Calculated properties

GaNiMnCr in No. 216 was studied in r2SCAN, where its N(EF) equals 0.63 per eV per atom. Within r2SCAN, CaSrSi in No. 129 is found to have a mean atomic volume of 33.6 A^3/atom. In the lab, CaSrSi (Pnma) shows a volume of 30.63 Å³/atom (diffraction). C₁₁H₁₃N₅O₄ in No. 4 was studied in r2SCAN+SOC, where its VB spin splitting equals 0.00 meV and its CB spin splitting equals 0.00 meV. Within r2SCAN shifted to the HSE06 gap, SrPtB₂O₆ in No. 148 is found to have a refractive index in the long-wavelength limit of 1.97, an electronic dielectric constant of 3.90, a refractive index at a wavelength of 589 nm of 2.03, a birefringence Δn at long wavelengths of 0.187, a 589 nm birefringence of 0.219 and an Abbe value of 23. CrMnLa₂O₆ in No. 14 was studied in r2SCAN+U shifted to the HSE06 gap, where its refractive index in the long-wavelength limit equals 2.23, its electronic dielectric constant equals 4.98, its refractive index at a wavelength of 589 nm equals 2.34, its birefringence Δn at long wavelengths equals 0.057, its 589 nm birefringence equals 0.086 and its direct optical absorption onset E_onset at 1 μm⁻¹ equals 2.57 eV. PbBiSbO6 in P-31c was studied in r2SCAN shifted to the HSE06 gap, where its refractive index in the long-wavelength limit equals 2.23, its electronic dielectric constant equals 4.98, its refractive index at a wavelength of 589 nm equals 2.35, its birefringence Δn at long wavelengths equals 0.059, its 589 nm birefringence equals 0.038 and its direct optical absorption onset E_onset at 1 μm⁻¹ equals 2.88 eV. Within r2SCAN, TlAgTeF6 in P3 is found to have an electron effective mass m* of 1.10 m_e. Within HSE06, SrTl₃Rb₃Br₈ in No. 166 is found to have a computed smallest valence-to-conduction band separation at the same k-point of 4.61 eV, a computed Eg^SOC of 4.21 eV and a computed Eg^dir (with SOC) of 4.36 eV.